At the PET-OMat-S (machine-learned potential) level, Fe6InSb [P4/mmm] ((001) in-plane biaxial strain of +1.2%) shows a volume per atom of 13.9 A^3/atom.

At the GGA-PBEsol level, Ni2Ag2In5Bi [P3m1] ((0001) in-plane biaxial strain of -3%) shows an average in-plane stress (tensile positive) of -3.294 GPa.

According to GGA-PBEsol, BaAgBi [P6_3/mmc] ((11-20) in-plane biaxial strain of +3%) has a volume per atom of 33.2 A^3/atom. In the lab, unstrained BaAgBi (P63/mmc) shows a volume of 32.17 Å³/atom (293 K, diffraction).

At the r²SCAN level, La4Al3Ga [C2/m] shows a cell parameter a of 7.717 Å, a unit-cell edge length b of 9.472 Å, a c-axis length of 5.748 Å, a crystal density of 5.583 g/cc, an average nearest-neighbour interatomic distance of 2.979 Å and a conventional unit cell angle β of 90.11 deg.

According to r²SCAN, SrCoF4 [Cmcm] has a net magnetization of 0.50 μB per atom.

According to PET-OMat-S (machine-learned potential), CsRbCaFeH6 [P3m1] has an E_f of -0.25 eV per atom.

According to r²SCAN, Ti3Sb [Pm-3n] (-2.4% biaxial strain in the (001) plane) has a volume per atom of 17.1 A^3/atom. Experiment gives unstrained Ti3Sb (Pm-3n) a volume of 17.76 Å³/atom (diffraction).

According to LDA, BaPbCoGe2 [I4mm] (constrained to the BaPbRhGe2 lattice) has a DOS near EF (about ±0.2 eV) of 0.579 states/eV per atom.